KMgBi (P4/nmm) by GW (G0W0 from r2SCAN) → calculated smallest direct gap 1.308 eV [observed: band gap 0.02 eV (single crystal, 5.2 K, scanning tunnelling spectroscopy)]
tetragonal BaSr3Hf4O12 (P4/mmm, tetragonal), fixed BaSr3Ti4O12 cell by GGA-PBEsol → calculated smallest direct gap 3.616 eV